| Crystal | Symmetry | Case | Theory | Volume [Å³ per atom] | expt. |
|---|---|---|---|---|---|
| tetragonal Sc<sub>2</sub>PN | P4/mmm, No. 123 | - | HISS | 15.1 | - |
| monoclinic ZnCu<sub>2</sub>GeTe<sub>3</sub>S | Cm, No. 8 | uniaxial [010] strain of +2.4% | PET-OMAD-S (machine-learned potential) | 24.6 | - |
| rhombohedral Zn<sub>4</sub>Mg<sub>3</sub>Se<sub>7</sub> | R3, No. 146 | - | DFT-PBEsol | 23.9 | - |
| NbWTiC3 | P3m1 | - | DFT-HSE06 | 13.1 | - |
| monoclinic GaInSTe<sub>2</sub> | Cc, No. 9 | ε<sub>biax</sub> = -1.5% in the (001) plane | DFT-r2SCAN | 31.1 | - |
| monoclinic NbOClBr<sub>2</sub> | C2, No. 5 | - | r²SCAN+D3(BJ)-ATM | 25.5 | - |
| L10 MnIr | - | - | DFT-r2SCAN | 13.7 | volume = 13.53 Å³/atom (diffraction) |
| tetragonal Al<sub>8</sub>Ag<sub>2</sub>RhTi | P422, No. 89 | - | optB88-vdW | 17.9 | - |
| Ca2NH | R-3m | - | PET-OMAD-S (machine-learned potential) | 15.6 | Ca2NH (Fd-3m): volume = 16.28 Å³/atom (293 K, diffraction) |
| CaPd2SiAs | I4mm | - | DFT-r2SCAN | 17.9 | - |
| hexagonal GaPt<sub>2</sub>Sc | P6<sub>3</sub>/mmc, No. 194 | - | TM | 16.9 | - |
| hexagonal AlW | P6<sub>3</sub>/mmc, No. 194 | - | DFT-PBEsol | 15.3 | - |